1. Sr3ZrHfTiO9 (Amm2): DFT (LDA) hole conductivity effective mass (directional harmonic mean) 1.338 m_0
2. CsSrCl3 (P1): DFT-PBE atomic volume 37.3 Å^3/atom
3. CsRbI2, (11-20) film, about 11 Å thick ({110} on the underlying cubic axes), with Tl for the outermost Rb: DFT-HSE06 calculated energy band gap 4.34 eV
4. Li3LaCSe (P3m1), (11-20) surface, 8.1 Å thick film: HSE06@PBE calculated energy band gap 1.76 eV
5. ordered GaTe0.5Se0.5 (P-6m2), neutral vacancy on the Te sublattice, 32-atom simulation cell: PBE+D3(BJ) average outward displacement of the defect's nearest neighbors -0.312 angstrom, largest atomic shift in the host crystal 0.332 angstrom
6. Al3B2P2As3 (R3m): DFT-PBE unit-cell edge length a 3.726 angstrom, length of lattice vector c 46.57 angstrom
7. ordered Zn0.25Cd0.75Te (P-43m): DFT-PBE mixing energy relative to ZnTe and CdTe in the F-43m structure 7.011 meV/atom
8. Ta2MoCN2 (Amm2), (010) surface, 4.5 Å film: DFT-PBEsol DOS within ~0.2 eV of EF 0.982 states/eV per atom
9. W2AlGaB2 (C2), Ge substituting for Al, 1 in 5: DFT-r2SCAN substitutional energy 1.36 eV
10. TiWAl6 (P4/mmm): DFT-PBE unit-cell edge length a 3.820 angstrom, length of lattice vector c 8.461 angstrom
11. PtNi3Si4 (Pm), Au substituting for Ni (site 2 of 3), doped with 16.7% gold: LAK DOS within ~0.4 eV of EF 0.289 states/eV per atom
12. CuBiSCl2 (Cmcm), (100) surface, 8.0 Å film: DFT-PBE calculated energy band gap 0.92 eV [observed: bulk CuBiSCl2 (orthorhombic Cmcm): band gap = 1.25 eV (powder, UV-vis-NIR diffuse reflectance)]
13. hexagonal MoP, (11-20) surface, 14.6 Å thick film: DFT-PBEsol vacuum work function 4.65 eV
14. LaTe3, Br substituting for Te (4-fold site) in a sheet, substitution level 1/24: DFT (LDA) substitutional energy -2.19 eV
15. ordered Cd0.8Hg0.2Te (Imm2): PET-OMat-S+D3(BJ) (machine-learned potential) atomic volume 34.8 Å^3/atom
16. In3Se2S (Cm), two-dimensional crystal, 1L: PBE+D3(BJ) average electron effective mass 0.21 m_0